Simulation summary

In the lab, BiSCl (Pnma) shows a volume of 25.79 Å³/atom (diffraction). At the r2SCAN+rVV10 level, demicheleite-(Cl) (BiSCl) shows a volume of 26 Å³ per atom.
At the r2SCAN meta-GGA level, F4 K1 Rh1 (space group C2/c) shows a volume of 14 Å³ per atom.
According to r2SCAN meta-GGA, ZrIrH6Te (space group C2/m) has a volume of 14 Å³ per atom.
According to r2SCAN meta-GGA, Dy6 Nb5 S16 (space group Cm) has a volume of 19 Å³ per atom.
According to r2SCAN+rVV10, Bi4SnTe7 (space group P-3m1) has a volume of 34 Å³ per atom.
According to r2SCAN meta-GGA, Cr1 Na1 Te1 (space group P4/nmm) has a volume of 25 Å³ per atom.
At the r2SCAN+U level, Fe3 Li2 O8 Te1 (space group C2/m) shows a volume of 11 Å³ per atom.
At the r2SCAN+D3 level, Se2 Te1 (space group P21212) shows a volume of 30 Å³ per atom.
According to r2SCAN meta-GGA, Li5 Mn3 Sb4 (space group P-43m) has a volume of 23 Å³ per atom.
According to r2SCAN+D4, C3 Cl1 N1 (space group P21/m) has a volume of 18 Å³ per atom.
As measured, Au1 Gd1 In1 (P-62m) has a volume of 22.71 Å³/atom (diffraction). According to r2SCAN meta-GGA, Au1 Gd1 In1 (space group P-62m) has a volume of 23 Å³ per atom.
According to r2SCAN meta-GGA, Fe4 Hf1 Sc1 (space group F-43m) has a volume of 14 Å³ per atom.
According to r2SCAN+U, Fe1 O8 Sb2 V1 (space group Imm2) has a volume of 11 Å³ per atom.
Measurements on Cs1 F3 Fe1 (P63/mmc) find a volume of 16.31 Å³/atom (diffraction). According to DFT (PBE), Cs1 F3 Fe1 (space group Imm2) has a volume of 19 Å³ per atom.
At the r2SCAN+rVV10 level, As2 Cd1 Si1 (space group C222) shows a volume of 24 Å³ per atom.
According to DFT (PBE), Ca3 Tm1 (space group P63/mmc) has a volume of 38 Å³ per atom.